DFT results

[rev-vdW-DF2] cubic Fe5Si3 (iron silicide) in Im-3m, Mn_Fe (next to 8 Fe), 5% Mn: density of electronic states g(E) within roughly 0.4 eV on either side of the Fermi level = 0.575 states/eV per atom, spin polarization near E_F = 29.28 %, M_tot per cell = 14.61 μ_B, maximum atom-resolved spin moment = 2.464 μ_B
[HSE12s] ZrNbGa in I4/mmm, (100) surface, 9.6 Å film: density of electronic states g(E) within roughly 0.2 eV on either side of the Fermi level = 0.830 states/eV per atom
[HSE06] Cs2TlVF6, (110) film, about 13 Å thick, with Cl for the outermost F: valence band maximum below the vacuum level = 6.32 eV
[HSE06] Ca2MgRuO6 in C2/m: density of electronic states g(E) within roughly 0.4 eV on either side of the Fermi level = 0.040 states/eV per atom, spin polarization near E_F = 94.64 %, maximum atom-resolved spin moment = 1.228 μ_B
[PBEsol] orthorhombic intermetallic WMoRuNi in Pmmm, W_Ni^{0}, 32-atom cell, from the pure elements: E_f = 1.68 eV
[r2SCAN] Zr13Re2Te12 in P1, close pair: shortest Re–Re distance = 2.457 Å
[optPBE-vdW] cubic Co2FeSi (cobalt iron silicide) in Fm-3m, Sb_Si, 1 in 8: density of electronic states g(E) within roughly 0.4 eV on either side of the Fermi level = 1.149 states/eV per atom, M_tot per cell = 42.53 μ_B, maximum atom-resolved spin moment = 2.748 μ_B
[r2SCAN] scheelite-type SrMoO4 in I41/a, Ba substituting for Sr, 1 in 8: a-axis lattice constant = 5.439 Å, unit-cell parameter c = 12.08 Å, average distance from the dopant site to its 8 nearest neighbors = 2.701 Å, change in cell volume per atom = 1.839 %
[PET-OMat-S (machine-learned potential)] (1 0 0)-oriented tetragonal intermetallic CrPd8 surface in I4/mmm, 16.4 Å film (remark: not the ground state): surface formation energy = 1.65 J/m²
[HSE06] orthorhombic intermetallic Nb3W6TaMo2 in Immm: theoretical band-gap energy = 0.00 eV
[HSE06] (1 1 0)-oriented tetragonal intermetallic Sc4FeGa3 surface in P4/mmm, 11.3 Å film (remark: doubtful: it includes the strain energy of another functional's geometry): surface formation energy = 1.60 J/m²
[PET-OMat-S (machine-learned potential)] orthorhombic intermetallic La3Pt3Ni in Imm2: lowest optical phonon frequency at Γ (imaginary shown as negative) = 39.68 cm-1
[rev-vdW-DF2] triclinic Pb5Sn2S7 (lead tin sulfide) in P-1 (remark: doubtful: it includes the strain energy of another functional's geometry): formation energy from the elements = -0.64 eV/atom
[HISS] orthorhombic Y3Ni2Si2 (yttrium nickel silicide) in Immm, (0 1 0) surface plane, 10.1 Å film: theoretical band-gap energy = 0.00 eV
[PBEsol] tetragonal Sr2Pd4Ge3Si in P-4m2: density of electronic states g(E) within roughly 0.4 eV on either side of the Fermi level = 0.510 states/eV per atom
[r²SCAN+SOC] MgPtIn in I4mm, (100) surface, 12.1 Å film: surface formation energy = 1.22 J/m²
[HSE06] orthorhombic SrGaP (strontium gallium phosphide) in Pnma, (1 1 0) surface plane, 7.7 Å film: theoretical band-gap energy = 0.27 eV
[r2SCAN] TaVMn2Ir2Al2 in P-4m2, neutral V-on-Mn antisite, 32-atom cell: average outward relaxation of the first-neighbor shell around the defect = 0.022 Å, largest displacement of a host atom = 0.059 Å
[r2SCAN] D022 TaAl3 in I4/mmm, Mn_Ta, 1 in 9: density of electronic states g(E) within roughly 0.4 eV on either side of the Fermi level = 0.185 states/eV per atom, spin polarization near E_F = -0.77 %, M_tot per cell = 2.481 μ_B, maximum atom-resolved spin moment = 3.006 μ_B
[LDA] tetragonal Cu2HgSnS4 (copper mercury tin sulfide) in I-42m, Se_Sn, 1 in 5: theoretical HOMO-LUMO gap = 0.135 eV, theoretical maximum gap around the Fermi energy = 0.267 eV; vs experiment: undoped Cu2HgSnS4 (I-42m): optical gap 0.9 eV (at an unstated temperature)
[PBEsol] rhombohedral HfZr2NbN4 (hafnium zirconium niobium nitride) in R-3m, (11-20) surface plane, 4.8 Å film: workfunction = 3.46 eV
[BEEF-vdW] CdHg3Se2Te2 in R3m, (11-20) surface, 4.5 Å film: valence band maximum below the vacuum level = 5.47 eV
[PBEsol] monoclinic intermetallic La4Pd2Sn5 in C2/m, Y_La (15-fold site), 1 in 12: density of electronic states g(E) within roughly 0.4 eV on either side of the Fermi level = 0.536 states/eV per atom
[HSE06] Pu2O3 in P-3m1, neutral Pu vacancy, 30-atom cell: M_tot per cell = 52 μ_B, maximum atom-resolved spin moment = 4.154 μ_B
[r2SCAN] (1 0 0)-oriented orthorhombic intermetallic Ir3Co surface in Imm2, 6.7 Å film: magnetic moment = 0.93 μB per atom
[r²SCAN+D3(BJ)] monoclinic GaSnTe (gallium tin telluride) in C2/m: theoretical band-gap energy = 0.00 eV
[PBEsol] monoclinic K2TaNbO6 (potassium tantalum niobium oxide) in Cm, Hf_Ta, 1 in 4 (remark: doubtful): M_tot per cell = 0.292 μ_B, maximum atom-resolved spin moment = 0.020 μ_B
[MS1] Ga3TeSeS in Cm, sheet, 2 layers (remark: doubtful): electron affinity χ = 3.55 eV
[BEEF-vdW] tetragonal intermetallic Ca4Ni3Bi8 in P-4m2, V_Bi^{0} (site 1 of 4), 30-atom cell (remark: doubtful: the cells may differ in a second way, such as a distortion that only some of them made, so their differences needn't come from the stated change): density of electronic states g(E) within roughly 0.4 eV on either side of the Fermi level = 0.595 states/eV per atom
[PBEsol+SOC] rhombohedral NdAlH6 (neodymium aluminum hydride) in R-3m: magnetic moment = 0.37 μB per atom
[TM] orthorhombic Nb2NiSi2 (niobium nickel silicide) in Immm (remark: doubtful: it includes the strain energy of another functional's geometry): formation energy from the elements = -0.87 eV/atom
[BEEF-vdW] (1 1 0)-oriented tetragonal intermetallic Ta5W4Mo surface in P4/mmm, 9.1 Å film: workfunction = 4.92 eV